Formula	Symmetry	Method	Mean atomic volume [Å3/atom]	experiment
Ti₂Ni₂InSb	P-4m2, No. 115	r2SCAN	17.2	-
FeScF₆	R-3, No. 148	r2SCAN+U	14.0	-
SeOCl₂	P-1, No. 2	r2SCAN+D4	24.9	-
Cr₅CoB₄	P4/m, No. 83	PBE	8.8	-
shandite-type Pd₃Tl₂S₂	-	r2SCAN	20.2	-
LuPb2	Cmcm	r2SCAN	27.4	LuPb2 (I4/mmm): volume 30.03 Å³/atom (diffraction)
Li₃OsAl₂	P4/nmm, No. 129	r2SCAN	16.7	-
FeCl₃	Cm, No. 8	r2SCAN+rVV10	23.5	FeCl3 (R-3): volume 23.04 Å³/atom (diffraction)